First-principles data

Within hybrid DFT (HSE06), C₂CuK (P4/mmm) is found to have an atomic volume of 23.0 Å^3/atom. Experimentally, C2CuK (P42/mmc) has a volume of 22.92 Å³/atom (diffraction).

Al₂BaSe₆Si (P1) (under biaxial strain of -1.2% in the (010) plane) was studied in MACE-MPA-0 (machine-learned potential), where its lowest Γ-point phonon frequency excluding acoustic modes (imaginary reported as negative) equals 43.41 1/cm.